Computed values

- Mg3SSe2 (I-4m2): GGA-PBEsol static ε_r 7.1
- C14 HfAl2 (P6_3/mmc), +1.6% equibiaxial strain in (0001), other strain components zero: PET-MAD-S 1.6 (machine-learned potential) energy difference ΔE with respect to the unstrained lattice 7.655 meV/atom, ⟨σ_∥⟩ (tension positive) 4.346 GPa
- ordered WS1.25Se0.75 (Cm), uniaxial strain ∥ [001]: +1%: PBE+D3(BJ) volume per atom 18.4 Å^3/atom
- Ga4Se3S (P3m1): PBEsol+D3(BJ) theoretical electronic band gap 0.85 eV
- HfSi2GeO8 (P-1), at 12 GPa: GGA-PBEsol CBM effective mass 0.56 m_e
- ordered Ru2Ge0.5Si0.5 (P-6m2): r²SCAN DOS within ~0.2 eV of E_F 0.870 states/eV per atom, spin polarisation in the vicinity of the Fermi level -48.40 %, largest single-site spin moment (m_max) 1.141 μB
- barium lead zirconium oxide BaPbZr2O6 (Pmm2), under biaxial strain of +3% in the (001) plane: LDA (remark: doubtful) hole effective mass (harmonic mean over directions) 1.613 m_e
- rutile hafnium dioxide (P4_2/mnm): GGA-PBE enthalpy of formation -3.53 eV atom⁻¹ [measured: HfO2 (phase not stated): formation enthalpy = -1110 kJ/mol]
- Al2AsSb (P-4m2): r²SCAN polycrystalline shear wave velocity 3.079 km/s, Debye characteristic temperature from elastic data 343.5 K
- ordered CsAuBr1.5Cl1.5 (Fmm2), under biaxial strain of -2.4% in the (100) plane: GGA-PBE (remark: doubtful) energy difference ΔE with respect to the unstrained lattice 3.196 meV/atom
- hafnium vanadium oxide HfVO4 (P4/mmm): LDA magnetic moment per atom 0.17 μB per atom
- Al3B5N8 (Pmm2): rev-vdW-DF2 volume per atom 10.7 Å^3/atom
- GaPN2O (Cm), +1.5% biaxial strain in the (001) plane: SevenNet-0 (machine-learned potential) volume per atom 12.6 Å^3/atom
- zirconium chromium niobium nitride ZrCrNbN3 (Imm2), at a pressure of 16 GPa: PET-OMat-S (machine-learned potential) volume per atom 10.1 Å^3/atom
- HfZr3C4 (C2/m): r²SCAN volume per atom 12.9 Å^3/atom
- ordered In0.5Al0.5As0.5Sb0.25P0.25 (Pm), +2% equibiaxial strain in (100), other strain components zero: GGA-PBE mean nearest-neighbour (NN) spacing 2.556 Å, shortest P–neighbor distance in the first coordination shell 2.442 Å, distance from P to its farthest first-shell neighbor 2.671 Å
- orthorhombic nickel monosilicide (Pnma), under biaxial strain of -0.8% in the (001) plane: GGA-PBEsol volume per atom 11.8 Å^3/atom [measured: unstrained NiSi (Pnma): volume = 12.15 Å³/atom (diffraction)]
- cubic perovskite caesium tin iodide, uniaxial strain ∥ [111]: +2.4%: r²SCAN energy difference ΔE with respect to the unstrained lattice 1.198 meV/atom, uniaxial stress (tension positive) 0.332 GPa
- indium gallium aluminum phosphide InGaAlP3 (Cm): PBEsol+D3(BJ) (remark: doubtful) CBM effective mass 0.34 m_e
- monoclinic caustic soda, uniaxial strain ∥ [010]: +3%: GGA-PBEsol unit-cell edge length a 3.394 Å, length of lattice vector b 3.481 Å, unit-cell parameter c 5.653 Å, ρ_calc 2.078 g/cc, mean nearest-neighbour (NN) spacing 1.423 Å, shortest Na–neighbor distance in the first coordination shell 2.303 Å [measured: unstrained NaOH (Cmcm): density = 2.03 g/cm³]
- ordered GeZr0.5Ti0.5O3 (I4mm): GGA-PBEsol enthalpy of formation -2.27 eV atom⁻¹
- CdSe, sheet: PW91 conduction band minimum below the vacuum level 4.64 eV
- ScRuZn2 intermetallic (Fm-3m): GGA-PBE DOS within ~0.2 eV of E_F 1.089 states/eV per atom, mean Fermi speed 3.304 10⁵ m/s
- terbium iron rhodium germanide TbFe2RhGe2 (Cmmm): GGA-PBE volume per atom 15.8 Å^3/atom